Q: What does HSE give for iridarsenite (IrAs2) [#14]?
A: The calculated least direct gap is 1.64 eV.

In the lab, Li2In2GeS6 (Cc) shows a band gap of 3.45 eV (powder).
Q: What does HSE give for Li2In2GeS6 [#9]?
A: The calculated least direct gap is 3.19 eV.

Q: What does HISS give for β-CdTeO3 [#62] (r2SCAN-optimized structure)?
A: The calculated least direct gap is 4.49 eV.

Q: What does G0W0@r²SCAN give for Na2CdSnS4 [C2] (on the r2SCAN+rVV10 structure)?
A: The calculated least direct gap is 3.60 eV.

Q: What does r²SCAN+rVV10 give for Ba2SmInTe5 [Cmc21] (remark: 4f levels left out)?
A: The calculated least direct gap is 1.01 eV.

Measurements on K3Ta2AsS11 (Cc) find an optical gap of 2.21 eV (powder, electronic absorption spectroscopy).
Task: estimate the G0W0@r²SCAN result for K3Ta2AsS11 [Cc] (on the r2SCAN structure).
Answer: calculated least direct gap 3.40 eV

Task: estimate the B3LYP result for olivine-type Cd2GeO4 [#62] (r2SCAN-optimized structure).
Answer: calculated least direct gap 3.11 eV

In experiments on TlSbS2 (P-1), the smallest direct gap is 1.69 eV (300 K, reflectivity).
Q: What does rev-vdW-DF2 give for weissbergite (TlSbS2)?
A: The calculated least direct gap is 1.17 eV.

Experiment gives AgNbO3 (Pbcm) an optical gap of 2.8 eV (roughly, at an unstated temperature, by optical absorption, on a polycrystal).
Q: What does AM05 give for AgNbO3 [#57]?
A: The calculated least direct gap is 1.72 eV.

Task: estimate the r²SCAN result for FeSiO3 [Pbca].
Answer: calculated least direct gap 1.00 eV

Experimentally, WSe2 (P63/mmc) has a smallest direct gap of 1.62 eV (300 K, piezoreflectance).
Task: estimate the r²SCANh result for 2H-WSe2 [P63/mmc].
Answer: calculated least direct gap 2.02 eV

Q: What does vdW-DF2 give for Ba(IO3)2·H2O [#15]?
A: The calculated least direct gap is 3.59 eV.